Calculated properties

compound & symmetry & case & method & remark & result & measured \\
\hline
Ga$_{2}$AlAs$_{2}$Sb & Pmn2$_{1}$ & (100)-oriented surface, 6.2 Å film & vdW-DF-C09 & doubtful: it includes the strain energy of another functional's geometry & E$_{surf}$ 0.82 J/m² & - \\
Sn2TiSiO8 & Immm & - & rigid-ion Morse (force field) & - & average volume per atom 10.6 A^3/atom & - \\
BiSb3S3Te3 & - & neutral S vacancy (next to 2 Bi and 1 Sb) in a sheet, 20-atom cell & WC & doubtful & ionisation energy 4.86 eV & - \\
HfSeTe & P3m1 & two-dimensional (2D) nanosheet, 3 layers & PBE+D3(BJ) & - & density of electronic states g(E) within roughly 0.2 eV on either side of the Fermi level 0.217 states/eV per atom & - \\
MgPb$_{3}$ & P$\bar{6}$m2 & (11$\bar{2}$0)-oriented surface, 7.0 Å film & optB88-vdW & - & workfunction 3.52 eV & - \\
Al$_{2}$Ga$_{4}$P$_{3}$As$_{3}$ & Cm & - & GFN1-xTB (tight binding) & - & bulk modulus B 59 GPa & - \\
Ga2Al3As5 & Imm2 & - & DFT (PBEsol) & doubtful & average high-frequency dielectric constant 11.07; zero-frequency electronic refractive index (directional average) 3.327 & - \\
gamma-GaSe & R3m & sheet, 4 layers & HSE06@PBE & - & calculated E$_{g}$^dir 1.790 eV & GaSe (R3m): band gap = 2.3 eV (film, doped, 3 layers, 77 K, Scanning tunnelling spectroscopy) \\
InGaNAs & P3m1 & - & PET-OMat-S (machine-learned potential) & - & average volume per atom 19.7 A^3/atom & - \\
cubic perovskite BaMoO$_{3}$ & Pm$\bar{3}$m & neutral Mo vacancy (V$_{Mo}$), 40-atom cell & DFT (r2SCAN) & doubtful: the cell's symmetry or starting geometry may have kept it from a lower structure & average nearest-neighbor outward relaxation at the defect site 0.166 Å; maximum atomic displacement in the host lattice 0.166 Å & - \\
AcH2 & Fm-3m & (111) surface, 10.1 Å film & DFT (r2SCAN) & - & slab thickness between the outermost nuclei 8.525 Å; shortest interatomic distance 2.437 Å & - \\
Tl$_{3}$NS$_{3}$ & R3m & - & DFT (r2SCAN) & - & hole eff. mass (directional harmonic avg.) 0.734 m₀ & - \\